DFT results

HSE06 hybrid DFT run on rutile NiF2 (P42/mnm, #136), +1.6% biaxial strain in the (001) plane finished: calculated direct band gap = 5.941 eV, max. atomic spin moment ms = 1.785 Bohr magnetons [experiment: unstrained NiF2 (P42/mnm): band gap = 9.0 eV; unstrained NiF2 (rutile, P42/mnm): ordered moment = 1.99 μB (powder, for Ni, neutron diffraction)]
DFT-LDA run on Be12Pt (I4/mmm), +2.25% uniaxial strain along [001] (remark: doubtful; without LO-TO splitting) finished: top zone-centre optical mode = 922 1/cm
DFT (PBEsol) run on Cd4S2SeTe (P3m1) finished: E_f = -0.51 eV/atom
DFT (PBE) run on Zn2SSe (P3m1), +2% uniaxial strain along [11-20], other dimensions held finished: softest optical mode frequency at q = 0 (negative if unstable) = 63.69 1/cm
DFT-LDA run on cubic perovskite BaZrO3, -2.25% biaxial strain in the (001) plane finished: average high-frequency dielectric constant = 4.919 [experiment: unstrained BaZrO3 (Pm-3m): electronic permittivity = 4]
HSE06@PBE run on BeCd4Zn3Te8 (Pm, #6) finished: calculated E_gap = 1.97 eV
r2SCAN meta-GGA run on 19H-SiC (P3m1, #156), +1% biaxial strain in the (10-10) plane, other dimensions held finished: average nearest-neighbour interatomic distance = 1.891 Å, shortest center-to-vertex distance in the C coordination polyhedron = 1.890 Å, distance from carbon to the furthest atom in its first coordination sphere = 1.911 Å
r2SCAN meta-GGA run on TiO2 (Fd-3m) finished: bulk elastic modulus = 99 GPa [experiment: TiO2 (rutile, P42/mnm): bulk modulus = 216 GPa (298 K)]
r2SCAN meta-GGA run on Na5H7Se4O18 (P-1, #2), +2.4% biaxial strain in the (010) plane, other dimensions held finished: average nearest-neighbour interatomic distance = 1.512 Å, shortest center-to-vertex distance in the Na coordination polyhedron = 2.290 Å, distance from sodium to the furthest atom in its first coordination sphere = 2.939 Å
AM05 run on Cu3Au-type Pt3Zn, +3% uniaxial strain along [001] finished: D(E) averaged from about 0.2 eV below to about 0.2 eV above EF = 0.902 states/eV per atom
GW (G0W0@PBE) run on rutile GeO2 (P42/mnm) finished: calculated direct band gap = 3.281 eV [experiment: band gap = 4.68 eV (rutile)]
PET-OMat-S (machine-learned potential) run on HgZnTe2 (P-4m2, #115), -4.5% uniaxial strain along [001], other dimensions held finished: softest optical mode frequency at q = 0 (negative if unstable) = 27.26 1/cm